First-principles data

SnPbBe2SeTe3 (space group Pm, no. 6)
functional: BEEF-vdW
formation energy: -0.27 eV/atom

zircon-type LuPO4, uniaxial strain ∥ [001]: -1.5%
functional: r2SCAN+D4
volume: 11.3 Å³/atom
lab value: unstrained LuPO4 (I41/amd): volume 11.45 Å³/atom (diffraction)

In2AlBAs4 (space group Amm2, no. 38)
functional: MACE-MPA-0+D3(BJ) (machine-learned potential)
lowest optical phonon at the zone centre (negative if imaginary): 48.12 cm⁻¹

Ba2CuNiGe6 (space group Amm2, no. 38), at p = 8 GPa
functional: HISS+SOC
volume: 18.7 Å³/atom

KRbNaInF6 (space group F-43m)
functional: PBEsol+D3(BJ)-ATM
formation energy: -2.78 eV/atom

ScIrGa2 (space group Cmcm), at 1.5 GPa
functional: DFT-LDA
theoretical band gap: 0.00 eV

Pb4CdSnSe6 (space group P-3m1, no. 164)
functional: HSE06 hybrid DFT
theoretical smallest direct gap: 0.628 eV

Cu3AsS4 (space group P-43m, no. 215), uniaxial strain ∥ [110]: +2%
functional: HISS
remark: doubtful
theoretical smallest direct gap: 1.428 eV
lab value: unstrained Cu3AsS4 (Pmn21): smallest direct gap 1.44 eV (optical and photocurrent spectra)

Ba3Mg2ZnCu6 (space group C2/m)
functional: HSEsol
density of states within about 0.4 eV of the Fermi level: 0.434 states/eV per atom

Ga4Al3P7 (space group R3m, no. 160)
functional: PET-OMAD-S (machine-learned potential)
bulk modulus: 80 GPa

Heusler ScPd2In (space group Fm-3m, no. 225)
functional: r2SCAN meta-GGA
volume: 17.4 Å³/atom

Sr2OI2 (space group Ibam, no. 72), biaxial ε∥ = +1%, (100) plane
functional: r2SCAN meta-GGA
lowest optical phonon at the zone centre (negative if imaginary): 43.99 cm⁻¹
mean electronic relative permittivity: 3.650
long-wavelength refractive index (mean over directions): 1.911

Hf2SnSiO8 (space group Cmm2, no. 35)
functional: HSE06 hybrid DFT
theoretical band gap: 4.81 eV

MgZrIrCo (space group F-43m), +3% biaxial strain in the (110) plane
functional: HSE12
volume: 15.9 Å³/atom

MgCuInTe2S (space group Cm, no. 8)
functional: HSE06 hybrid DFT
remark: doubtful: it includes the strain energy of another functional's geometry
energy of mixing from MgCuInTe3 and MgCuInS3 in the Cm structure: 42.36 meV/atom

AgAlS2 (space group P3m1), -1% biaxial strain in the (10-10) plane
functional: DFT (PBEsol)
remark: without LO-TO splitting
highest zone-center phonon frequency: 450 cm-1

EuGe2-type BaSi2, +3.6% shear deformation between [0001] and [1-100]
functional: PET-MAD-S 1.6 (machine-learned potential)
energy relative to the unstrained cell: 5.271 meV/atom
shear stress: 1.747 GPa

Mg3HgS4 (space group P-43m, no. 215)
functional: r2SCAN meta-GGA
formation energy: -1.29 eV/atom

A15 V3Ir (space group Pm-3n), +1.5% uniaxial strain along [001]
functional: DFT (PBEsol)
volume: 13.3 Å³/atom
lab value: unstrained V3Ir (Pm-3n): volume 13.70 Å³/atom (diffraction)

Mg2CdZnTe4 (space group Amm2)
functional: r2SCAN meta-GGA
volume: 32.8 Å³/atom

CdZn2S2Se (space group Imm2, no. 44)
functional: r2SCAN+D4
remark: without LO-TO splitting
highest zone-center phonon frequency: 318 cm-1

Ga4AlAs2N3 (space group P1)
functional: DFT (PBEsol)
shear modulus (Hill average): 68.59 GPa
Young's modulus (Hill average): 173.6 GPa
highest zone-centre vibration of the computed cell: 602.3 cm⁻¹
energy of mixing from Ga4AlN5 and Ga4AlAs5 in the I-4 structure: 187.0 meV/atom
Poisson's ratio (Hill average): 0.265
Vickers hardness (empirical estimate): 10.36 GPa

K2LiAlH6 (space group Fm-3m, no. 225), at p = 3 GPa
functional: QSGW+BSE
refractive index at 589 nm with excitons: 1.837

Ga3AlN3P (space group P3m1, no. 156)
functional: SCAN+rVV10
density of states within about 0.2 eV of the Fermi level: 0.050 states/eV per atom